Simulation summary

Compound & Space group & Case & Theory & Result & experimental value \\
\hline
Y3O4Br & P4/mmm & - & r2SCAN & computed smallest direct gap 2.532 eV & - \\
LiHfIrSi & F-43m & - & HSE06 & computed smallest direct gap 3.091 eV & - \\
SrClBr & R-3m & - & optB88-vdW & computed smallest direct gap 5.060 eV & - \\
Sb2S2Se & R-3m & (0001) in-plane biaxial strain of -2.25% & PBE0-1/3 & computed smallest direct gap 1.885 eV & Sb2S2Se (alloy, Pnma): band gap 1.42 eV (film, optical transmission) \\
BiSbOS2 & Ima2 & - & HSE06 & computed smallest direct gap 1.941 eV; mh* (harmonic average over directions) 0.439 m_e & - \\
AlBN2 & Cm & (001) in-plane biaxial strain of -1.5% & r²SCAN+rVV10 & computed smallest direct gap 4.098 eV & - \\
SnGe2SiO8 & Immm & - & HSE06 & computed smallest direct gap 4.012 eV & - \\
Mg2Zn2S3Te & Amm2 & at 1 GPa & HSE06 & computed smallest direct gap 2.022 eV & - \\
TiSi2C3 & Pmm2 & on the lattice of ZrSi2C3 & LDA & computed smallest direct gap 1.121 eV & - \\
BeCd3S2Se2 & R3m & using the BeZn3S2Se2 cell parameters & HSE06 & computed smallest direct gap 2.504 eV & - \\
CaMgSe2 & P4/mmm & - & DD-RSH-CAM & computed smallest direct gap 2.491 eV & - \\
Ba2Sr2AsSbI2 & P2/m & - & DD-RSH-CAM & computed smallest direct gap 1.984 eV & - \\
wurtzite-derived Mg2PN3 & - & - & vdW-DF3-opt2 & computed smallest direct gap 4.446 eV & - \\
SrNiTeO6 & P312 & (0001) in-plane biaxial strain of +3.6% & DD-RSH-CAM+SOC & computed smallest direct gap 4.320 eV & - \\
2H-WS2 & - & (0001) in-plane biaxial strain of +1.5% & HSE06+D3(BJ) & computed smallest direct gap 2.026 eV & unstrained WS2 (P63/mmc): smallest direct gap 1.97 eV (spectroscopic ellipsometry) \\
HfSn2S4Se2 & Cm & (001) in-plane biaxial strain of -1.2% & r²SCAN+D3(BJ) & computed smallest direct gap 1.202 eV & - \\
Y6WO12 & R-3 & (11-20) in-plane biaxial strain of -3% & mBJ & computed smallest direct gap 3.880 eV & - \\
CaBiO3 & R3 & pressure: 10 GPa & r2SCAN & computed smallest direct gap 2.750 eV & - \\
CaPbTe2 & P4/mmm & using the CaSnTe2 cell parameters & MS-PBEl & computed smallest direct gap 0.951 eV & - \\
ordered ZnS0.25Te0.75 & R3m & - & B1WC & computed smallest direct gap 1.377 eV & - \\
ilmenite-type ZnTiO3 & - & - & HSE06 & computed smallest direct gap 4.796 eV & band gap 3.06 eV \\
AgLi4NBr2 & R-3m & using the NaLi4NBr2 cell parameters & HSE06 & computed smallest direct gap 1.537 eV & - \\
K2ZnSiS4 & I-4 & - & HSE06 & computed smallest direct gap 4.449 eV & - \\
ordered In0.25Ga0.25Al0.5P & Amm2 & (001) in-plane biaxial strain of -0.5% & LDA & computed smallest direct gap 1.213 eV & - \\